Calculated properties

According to MACE-MPA-0 (machine-learned potential), CuCoW6 (Pm-3) has a Voigt–Reuss–Hill shear modulus of 106.8 GPa, a Young's modulus (Voigt–Reuss–Hill average) of 279.6 GPa, an elastic stiffness constant C11 of 443.4 GPa, an elastic stiffness constant C12 of 144.5 GPa, an elastic stiffness constant C44 of 85.09 GPa and a Poisson's ratio (Voigt–Reuss–Hill average) of 0.309.

According to PBE+D3, 4H-SiC (P63mc) (-3% biaxial strain in the (0001) plane) has a CBM effective mass of 0.34 m_0. When unstrained SiC (4H, P63mc) is measured, the electron mass is 0.36 m_e (300 K).

At the DFT-PBEsol level, titanium(IV) oxide(B) (C2/m) (+1.5% axial strain along [010] at fixed cross-section) shows an average nearest-neighbour interatomic distance of 1.862 Å, a shortest Ti–neighbor distance in the first coordination shell of 1.771 Å and a d_max from Ti to its first coordination shell of 2.121 Å.

At the DFT-PBEsol level, MoW2Nb (P2/m) shows a N(E) within ~0.2 eV of E_F of 0.421 states/eV per atom and an avg. Fermi velocity v_F of 7.721 10⁵ m/s.

According to DFT-PBE, NbTaCN (Pmm2) (under uniaxial strain of -1% in the [010] direction) has a d_max from N to its first coordination shell of 2.263 Å and a ⟨ε_⊥⟩ of 0.160 %.

At the PET-MAD-S 1.6 (machine-learned potential) level, Al6CuIr (P-6m2) (remark: without LO-TO splitting) shows a highest phonon wavenumber at q = 0 (without LO–TO splitting) of 411 cm⁻¹.

At the DFT-PBE level, TaTiO4 (Pmn2_1) (biaxially strained by +2% in the (100) plane, cell otherwise fixed) shows a calculated band gap of 0.00 eV.

According to DFT-PBEsol, Ag3Sb (Pmmn) (biaxially strained by +3% in the (010) plane, cell otherwise fixed) has a N(E) within ~0.2 eV of E_F of 0.247 states/eV per atom, a strain energy of 19.97 meV per atom and a mean in-plane stress (negative in compression) of 5.258 GPa.

At the DFT-PBEsol level, CuAl2-type NiTa2 shows a c-axis resistivity–mean free path product of 8.127 10⁻¹⁶ Ω m².

According to DFT-PBEsol, Sn3Cu12Sb (Pmm2) (lattice fixed to that of Ag12Sn3Sb) has an average nearest-neighbour interatomic distance of 2.609 Å and a ⟨d_NN⟩ (Cu site, 12-fold coordination) of 2.956 Å.

According to DFT-PBEsol, a 2D form of germanium(II) selenide (uniaxial strain of +1.5% parallel to the shortest primitive vector) has an E_vac − E_CBM of 3.54 eV.

At the PET-OMat-S (machine-learned potential) level, Hg2AsBr (P3m1) shows a lowest ω_opt(Γ) (< 0 if imaginary) of 10.89 cm⁻¹.

According to DFT-PBEsol, Al4As3Bi (P3m1) (remark: doubtful) has a Voigt–Reuss–Hill shear modulus of 19.98 GPa, a Young's modulus (Voigt–Reuss–Hill average) of 54.12 GPa, an elastic stiffness constant C11 of 88.35 GPa, an elastic stiffness constant C12 of 64.52 GPa, an elastic stiffness constant C13 of 32.30 GPa and an elastic stiffness constant C33 of 123.2 GPa.

At the DFT-PBEsol level, Ti2CN (R-3m) ((0001) in-plane biaxial strain of +2%) shows a unit-cell edge length a of 3.062 Å, a c lattice constant of 14.57 Å, a mass density of 5.125 g/cm^3, an average nearest-neighbour interatomic distance of 2.143 Å, a shortest Ti–neighbor distance in the first coordination shell of 2.142 Å and a d_max from Ti to its first coordination shell of 2.148 Å.

At the DFT-PBEsol level, YScSi2O7 (C2) shows a Voigt–Reuss–Hill shear modulus of 63.61 GPa, a Young's modulus (Voigt–Reuss–Hill average) of 167.1 GPa, a Poisson's ratio (Voigt–Reuss–Hill average) of 0.314, a v_L (polycrystal) of 7.885 km/s, a transverse sound velocity v_t of the polycrystalline aggregate of 4.107 km/s and a θ_D from the mean sound velocity of 596.1 K.

According to HSEsol, NiSrOTe (Cmcm) has a calculated band gap of 0.00 eV.

At the DFT-PBE level, magnesium germanium nitride (P2_1/c) (biaxially strained by +2% in the (010) plane, cell otherwise fixed) shows a calculated lowest direct bandgap of 1.876 eV. Measurements on MgGeN2 (Pna21) find a band gap of 4.28 eV (film, optical transmittance).

According to DFT-PBE, lithium orthotellurate (R-3) has a formation energy from the elements of -1.78 eV atom⁻¹.

According to MACE-MPA-0 (machine-learned potential), YSc4InN6 (Amm2) (-2.4% biaxial strain in the (001) plane) has a mean atomic volume of 14.0 Å3/atom.

At the DFT-PBEsol level, Mn3Ge (Pm-3m) shows a N(E) within ~0.2 eV of E_F of 1.109 states/eV per atom, an avg. Fermi velocity v_F of 1.847 10⁵ m/s, a DOS spin polarization near E_F of 64.19 % and a maximum local spin moment of 1.639 Bohr magnetons. Experiment gives it an ordered moment of 0.87 μB (powder, for Mn, saturation magnetisation per Mn).

According to EAM (force field), CoAl (R-3m) (remark: doubtful: it relaxed to a cell whose proportions differ from the given one's by over 8%) has a mean atomic volume of 13.7 Å3/atom.

At the MACE-MPA-0 (machine-learned potential) level, yttrium monoaluminate (R32) (remark: without LO-TO splitting) shows a highest phonon wavenumber at q = 0 (without LO–TO splitting) of 710 cm⁻¹.

According to SevenNet-0+D3(BJ) (machine-learned potential), ordered W0.5Mo0.5S1.5Se0.5 (Cm) ((100) in-plane biaxial strain of +0.75%) has a strain energy of 1.593 meV per atom and a mean in-plane stress (negative in compression) of 1.885 GPa.

According to hybrid DFT (HSE06), a 2D form of ordered W0.5Mo0.5O3 (+1.5% in-plane biaxial strain) has a calculated band gap of 1.02 eV.

At the DFT-PBE level, CdTi (P4/nmm) shows a N(E) within ~0.2 eV of E_F of 0.602 states/eV per atom and an avg. Fermi velocity v_F of 3.651 10⁵ m/s.

According to PET-MAD-S 1.6 (machine-learned potential), Mo4WTaP6 (Pmm2) (biaxially strained by +1.6% in the (010) plane, cell otherwise fixed) has a strain energy of 9.605 meV per atom and a mean in-plane stress (negative in compression) of 6.414 GPa.

According to DFT-PBE, cuprous tetrafluoroborate (Cmcm) (remark: doubtful) has a mean atomic volume of 14.3 Å3/atom.

At the DFT-PBE level, PdPtGeSi (Pm) shows a mean atomic volume of 16.1 Å3/atom.

At the MACE-MPA-0 (machine-learned potential) level, ordered Ba0.5Sr0.5NbO3 (P4/mmm) (remark: without LO-TO splitting) shows a highest phonon wavenumber at q = 0 (without LO–TO splitting) of 557 cm⁻¹.

At the DFT-PBE level, GaCsOSe (Pmm2) (at 4 GPa) shows a calculated band gap of 0.00 eV.

According to PET-OMat-S (machine-learned potential), cesium hexachlororhenate(IV) (Fm-3m) has a formation energy from the elements of -1.54 eV atom⁻¹.

At the DFT (LDA) level, a 2D form of MoNbS3Se (remark: doubtful) shows a WF of 6.20 eV.